Computed values

Ag₅Ti₂F₁₃ (#12), under biaxial strain of +0.5% in the (001) plane
functional: PBEsol
average volume per atom: 13.5 A^3/atom

Rb₄PCl (#187)
functional: PBEsol
lattice constant a: 5.683 angstrom
unit-cell parameter c: 7.483 angstrom
crystallographic density D_x: 3.239 g/cm³
average nearest-neighbor distance ⟨d_NN⟩: 3.334 angstrom

TiNb₄CN₄ (#12), +3% [100] uniaxial strain, lateral dimensions fixed
functional: PET-OMat-S (machine-learned potential)
E_strained − E_unstrained: 12.31 meV/atom
longitudinal stress in uniaxial tension (+) or compression (−): 11.76 GPa

YScInN₃ (#156)
functional: PBE
ΔH_f: -1.08 eV atom⁻¹

LiPd₄PBi₂ (#123)
functional: PBEsol
N(E) within ~0.2 eV of E_F: 0.617 states/eV per atom

calcite-type MgCO₃
functional: PBEsol
calculated direct band gap: 5.657 eV

C15 ZrMo2 (Fd-3m), -1.6% uniaxial strain along [110]
functional: PBEsol
average volume per atom: 17.7 A^3/atom
experiment: unstrained ZrMo2 (Fd-3m): volume 18.15 Å³/atom (diffraction)

Ti (#229)
functional: CHGNet 0.3.0 (machine-learned potential)
remark: doubtful: the cell is unstable against strain in DFT
elastic stiffness coefficient c11: 65.71 GPa
elastic stiffness coefficient c12: 73.63 GPa
elastic stiffness coefficient c44: 16.13 GPa

In₂Ga₆Se₅S₃ (#156), at a pressure of 1.5 GPa
functional: PBE+D3(BJ)
lattice constant a: 3.740 angstrom
unit-cell parameter c: 31.11 angstrom
crystallographic density D_x: 5.019 g/cm³
average nearest-neighbor distance ⟨d_NN⟩: 2.461 angstrom
minimum first-shell coordination distance d_min of In: 2.496 angstrom
longest In bond length in the first coordination shell: 2.597 angstrom

AlB2-type YSi₂
functional: PET-OMat-S (machine-learned potential)
average volume per atom: 19.1 A^3/atom
experiment: volume 17.53 Å³/atom (diffraction)

In₃As₂Sb (#1), (010) plane strained biaxially by +2.25%, remaining dimensions unchanged
functional: PBEsol
remark: doubtful: it relaxed to a cell whose proportions differ from the given one's by over 8%
calculated energy gap: 0.00 eV

Ti3P-type Nb₃Si
functional: r2SCAN
average volume per atom: 17.0 A^3/atom
experiment: volume 16.95 Å³/atom (diffraction)